## barium manganese tungstate (#139)
DFT-r2SCAN results
remark: not the ground state
largest spin moment on one atom: 4.474 μB
experiment: Ba2MnWO6 (Fm-3m): ordered moment 4.5 μB (for Mn, give or take 0.1, at 2 K, by neutron diffraction, on a powder)

## monoclinic BaN$_3$Cl (P2$_1$/m), neutral vacancy on the nitrogen sublattice (V$_{\mathrm{N}}$) (2-fold site), 30-atom cell
DFT-r2SCAN results
remark: doubtful: the result may have an error that comes from the set-up or the analysis
largest spin moment on one atom: 0.175 μB